DFT results

Formula & Symmetry & System & Theory & Result & experiment \\
\hline
YGaN₂ & P3m1, no. 156 & -2.25% biaxial (11-20) strain at constant perpendicular cell length & GGA-PBEsol & me* 0.15 mₑ & - \\
CaCd₂P₂ & P-3m1, no. 164 & under biaxial strain of +2.4% in the (0001) plane & GGA-PBEsol & atomic volume 22.4 Å³/atom & unstrained CaCd2P2 (P-3m1): volume 22.28 Å³/atom (diffraction) \\
omega-phase titanium & - & under uniaxial strain of -1% in the [1-100] direction & r2SCAN meta-GGA & density of states N(E) averaged over approximately EF ± 0.2 eV 0.795 states/eV per atom; Fermi-surface average of vF 2.253 10⁵ m/s; isotropically averaged Drude plasma energy 2.807 eV; ⟨ρλ⟩ (orientational average) 18.57 10⁻¹⁶ Ω m²; elastic strain energy 0.976 meV per atom; axial stress under uniaxial loading (tensile positive) -1.756 GPa & unstrained Ti (P63/mmc): plasma energy 2.52 eV (Drude fit by eye to infrared optical constants) \\
AlBNP & R3m & - & PET-MAD-S 1.6+D3(BJ) (machine-learned potential) & atomic volume 11.3 Å³/atom & - \\
AlAs (aluminum arsenide) & - & under biaxial strain of -0.8% in the (111) plane & GFN1-xTB (tight binding) & atomic volume 21.5 Å³/atom & unstrained AlAs (F-43m): volume 22.67 Å³/atom (diffraction) \\
wurtzite boron phosphide & - & - & DFT-LDA & harmonic average of the effective mass of holes over crystal directions 0.371 mₑ & - \\
potarite (PdHg) & P4/mmm & - & r2SCAN meta-GGA & K0 130 GPa & - \\
ordered Rb₀.₂₅K₀.₇₅H & Pm-3m, no. 221 & - & GGA-PBEsol & static dielectric constant ε0 8.5 & - \\
antifluorite sodium sulfide & Fm-3m, no. 225 & - & LDA (VWN) & me* 0.27 mₑ & - \\
AuAg₂Sb & P3m1, no. 156 & - & GGA-PBEsol & heat of formation 0.13 eV atom⁻¹ & - \\
AlB₂N₂P & I-4m2, no. 119 & under uniaxial strain of -2.4% in the [100] direction & DFT-LDA & atomic volume 9.0 Å³/atom & - \\
double perovskite cesium silver indium bromide & Fm-3m, no. 225 & - & revTPSS & atomic volume 33.9 Å³/atom & - \\
trigonal magnesium antimonide & - & under uniaxial strain of -1.5% in the [11-20] direction & r2SCAN meta-GGA & elastic strain energy 1.022 meV per atom; axial stress under uniaxial loading (tensile positive) -0.855 GPa & - \\
LaOCl (lanthanum oxychloride) & P4/nmm, no. 129 & at p = 4.5 GPa & PET-MAD-S 1.6 (machine-learned potential) & atomic volume 18.5 Å³/atom & LaOCl (P4/nmm) at ambient pressure: volume 19.47 Å³/atom (293 K, diffraction) \\
Mo & Im-3m & - & GGA-PBEsol & atomic volume 15.3 Å³/atom & volume 15.57 Å³/atom (diffraction) \\
Al & Fm-3m & - & GGA-PBEsol & density of states N(E) averaged over approximately EF ± 0.2 eV 0.408 states/eV per atom; isotropically averaged Drude plasma energy 12.48 eV; ⟨ρλ⟩ (orientational average) 4.973 10⁻¹⁶ Ω m² & plasma energy 12.3 eV (Drude fit to optical data), product of resistivity and mean free path 7.6 10⁻¹⁶ Ω m² (single crystal, by Fuchs' model, residual resistivity against thickness) \\